| formula | symmetry | case | method | remark | net magnetization [μB per atom] | experiment |
|---|---|---|---|---|---|---|
| MnIr2Al3 | P4/mmm | -1.2% biaxial strain in the (110) plane | vdW-DF-cx | - | 0.26 | - |
| Cr$_{4}$ZrSe$_{8}$ | P$\bar{3}$m1 | biaxial ε$_{∥}$ = +0.75%, (0001) plane | HSE | - | 0.91 | - |
| La$_{2}$NiVO$_{6}$ | R$\bar{3}$ | - | MVS | - | 0.10 | - |
| MoFe$_{2}$Pt$_{3}$ | P4/mmm | biaxial ε$_{∥}$ = -2.4%, (001) plane | BLYP | - | 1.04 | - |
| Mn$_{4}$VFeSn$_{2}$N$_{2}$ | I4/mmm | in the Mn$_{4}$VFeGe$_{2}$N$_{2}$ lattice | r²SCAN | - | 0.87 | - |
| Fe$_{3}$Sn | Pm$\bar{3}$n | - | r²SCAN | - | 2.03 | Fe3Sn (P63/mmc): saturation moment per atom = 1.7 μB (single crystal, 2 K, SQUID magnetometry) |
| TiNiO3 | R3c | - | rSCAN | not the ground state | 0.40 | TiNiO3 (R-3): saturation moment per atom = 0.446 μB (in a saturating field, 1.5 K, pulsed-field magnetisation) |
| Fe$_{3}$Co$_{4}$Ni$_{5}$ | P4/mmm | - | vdW-DF2 | - | 1.44 | - |